Simulation summary

With r²SCAN, we obtain for C9H10N4O4 in P-1 a r2SCAN-calculated gap in the absence of spin-orbit effects of 1.92 eV.
Calculations on cesium thallium vanadium selenide (Cs2TlVSe4) in I-42m with r2SCAN+rVV10 yield a mean atomic volume of 34.5 Å3/atom.
With r2SCAN with spin–orbit coupling, we obtain for Na2Sc(CO3)(PO4) in P2_1/m a valence-band spin splitting of 0.00 meV, a k-linear spin-splitting coefficient of the valence band of 0.00 eV Å, a magnitude of the conduction-band spin splitting of 0.00 meV and a CB spin-splitting coefficient α of 0.00 eV Å.
Calculations on mercury vanadium sulfide (HgVS2) in Pmc2_1 with r²SCAN yield a mean atomic volume of 20.4 Å3/atom.
With r2SCAN+rVV10, we obtain for NbOCl3 in P-421m a mean atomic volume of 22.8 Å3/atom. Measurements on it find a volume of 23.43 Å³/atom (diffraction).
With r2SCAN with spin–orbit coupling, we obtain for potassium sodium platinum hydride (KNaPtH6) in P312 a valence-band spin splitting of 87 meV, a k-linear spin-splitting coefficient of the valence band of 0.38 eV Å, a magnitude of the conduction-band spin splitting of 2 meV and a CB spin-splitting coefficient α of 0.07 eV Å.
With r2SCAN+rVV10, we obtain for rubidium potassium thallium bromide (Rb4KTl3Br8) in R-3m a mean Bader charge on rubidium atoms of 0.83 e, a mean Bader charge on potassium atoms of 0.84 e, a mean Bader charge on thallium atoms of 0.67 e and a mean Bader charge on bromine atoms of -0.77 e.
With HSE, we obtain for La2Pd2SbP in P-6m2 a theoretical electronic band gap of 0.00 eV.
Calculations on RbAgPuSe2S in P21/m with r2SCAN+rVV10 yield an absolute local spin moment on Pu including SOC of 3.95 μB.
With r²SCAN, we obtain for Mg2Se3O8 in C2/c an electron mass 2° off the [10−1] direction of 0.56 m_0, a conduction-band effective mass along b of 3.4 m_0 and an electron mass 3° off the [101] direction of 15 m_0.
Calculations on Rb2Y2UTe6 in C2/m with r2SCAN+rVV10 yield an electric field gradient Vzz at Rb of -3.10 ×10²¹ V/m², a ηQ(Rb) of 0.03, a size of the Rb NMR quadrupolar coupling CQ of 10.0 MHz, a position of the highest-frequency peak in the rubidium NQR spectrum of 5.00 MHz, an electric field gradient Vzz at Y of 0.12 ×10²¹ V/m² and a ηQ(Y) of 0.36.
Calculations on BaI3 in P-1 with r2SCAN+rVV10 yield a theoretical Eg (direct) of 1.89 eV and a theoretical band gap with SOC of 1.62 eV.
With r²SCAN, we obtain for zirconium nickel phosphide (Zr4NiP) in P4/mcc a CIELAB lightness of 80, a CIELAB red-green coordinate a* of -1, a colour coordinate b* of 5 and a colour coordinate C* (CIELAB) of 5.
With r2SCAN+rVV10, we obtain for rubidium scandium protactinium telluride (Rb3ScPa2Te6) in C2/m a N(EF) of 0.57 per eV per atom.
Calculations on La4BiAs2Se in P2/m with r2SCAN+rVV10 yield a 5d-projected electron count per La site in the occupied bands of 2.0, a 4f-projected electron count per La site in the occupied bands of 0.2, an occupied La 4f band centre relative to EF of -2.05 eV, a 6s-projected electron count per Bi site in the occupied bands of 1.5, an occupied Bi 6s band centre relative to EF of -10.65 eV and a 6p-projected electron count per Bi site in the occupied bands of 3.6.
With r2SCAN with spin–orbit coupling, we obtain for zinc indium telluride (Zn5In2Te8) in I-4m2 a valence-band spin splitting of 0.00 meV, a k-linear spin-splitting coefficient of the valence band of 0.12 eV Å and a magnitude of the conduction-band spin splitting of 0.00 meV.
Calculations on Rb3Y2SbTe6 in C2/m with r2SCAN+rVV10 yield a 4p-projected electron count per Rb site in the occupied bands of 6.0, a Rb 4p-band center vs. VBM (occupied states) of -11.13 eV, a 4d-projected electron count per Y site in the occupied bands of 1.8, a 5s-projected electron count per Sb site in the occupied bands of 2.0, a Sb 5s-band center vs. VBM (occupied states) of -8.16 eV and a 5p-projected electron count per Sb site in the occupied bands of 2.5.
With r2SCAN+rVV10, we obtain for yttrium platinum iodide (Y6PtI10) in P-1 a mean Bader atomic volume of yttrium of 16.8 Å3, a mean Bader atomic volume of platinum of 41.7 Å3 and a mean Bader atomic volume of iodine of 48.1 Å3.
With r²SCAN, we obtain for intermetallic Y3Mg3Ir2Au in P-62m a Fermi-level DOS including spin-orbit effects of 0.56 per eV per atom.
Calculations on cobalt platinum selenide (CoPt2Se6) in C2/m with r2SCAN+rVV10 yield a dNN(Co–Se) of 2.37 Å and a dNN(Pt–Se) of 2.49 Å.
Calculations on gadolinium cobalt silicide (GdCo2Si2) in I4/mmm with r²SCAN yield a CIELAB lightness of 72, a CIELAB red-green coordinate a* of 1, a colour coordinate b* of 1 and a colour coordinate C* (CIELAB) of 2.
With r²SCAN, we obtain for Y3Pt4Ga2 in C2/m a second-order elastic constant C46 of -9.1 GPa.
Calculations on Cu2PS3 in Imm2 with r²SCAN yield an ωp of 3.21 eV, an RMS Fermi velocity of 6.14 ×10⁵ m/s, a resistivity–mean free path product (ρλ) of 42.2 ×10⁻¹⁶ Ω m², a lowest Drude plasma frequency of 0.61 eV, a largest intraband plasma frequency of 5.49 eV and a resistivity scaling figure of merit ρλ for the best axis of 15.8 ×10⁻¹⁶ Ω m².
With HSE, we obtain for K2Ti(BO3)2 in R-3m a theoretical electronic band gap of 3.61 eV.
With r²SCAN, we obtain for TaNbCrRu in P4mm a second-order elastic constant C11 of 451 GPa, a second-order elastic constant C12 of 145 GPa, a second-order elastic constant C13 of 144 GPa, a second-order elastic constant C33 of 457 GPa, a second-order elastic constant C44 of 76.1 GPa and a second-order elastic constant C66 of 82.1 GPa.
Calculations on lanthanum nickel boride (LaNi3B) in Imma with r²SCAN yield an imaginary part of the dielectric constant due to interband transitions at 3 eV of 11 and an imaginary part of the dielectric constant due to interband transitions at 5 eV of 7.7.
With r²SCAN, we obtain for intermetallic ScRh8 in I4/mmm a CIELAB lightness of 88, a CIELAB red-green coordinate a* of 1, a colour coordinate b* of 2 and a colour coordinate C* (CIELAB) of 3.
Calculations on MnGe2I6 in P-31m with r2SCAN+U+rVV10 yield a splitting between the top valence band and the next same-spin band of 0.00 eV.
With HSE, we obtain for Ba2Ti6O11N2 in C2/m a theoretical Eg (direct) of 2.92 eV and a theoretical band gap with SOC of 2.91 eV.
With r2SCAN shifted to the HSE06 gap with spin–orbit coupling, we obtain for Pb3P6O6N8 in P-3 a threshold energy for direct absorption of 1 per micrometer of 4.19 eV, a theoretical onset energy in excess of the band gap Eg of 0.59 eV, a threshold energy for direct absorption of 10 per micrometer of 4.70 eV, an optical absorption coefficient for vertical transitions at a wavelength of 589 nm of 0.00 per μm and a limiting efficiency of a 0.5-micrometre-thick solar cell based on the direct absorption spectrum of 0.1 %.
With r2SCAN+rVV10 shifted to the HSE06 gap, we obtain for C7H7N5O2S in P-1 a threshold energy for direct absorption of 1 per micrometer of 4.85 eV, a theoretical onset energy in excess of the band gap Eg of 0.07 eV, a threshold energy for direct absorption of 10 per micrometer of 4.97 eV, an optical absorption coefficient for vertical transitions at a wavelength of 589 nm of 0.00 per μm and a limiting efficiency of a 0.5-micrometre-thick solar cell based on the direct absorption spectrum of 0.0 %.
Calculations on TaHTe2 in R3m with r2SCAN+rVV10 yield a dNN(Ta–H) of 2.08 Å, a dNN(H–Te) of 2.83 Å and a dNN(Ta–Te) of 2.83 Å.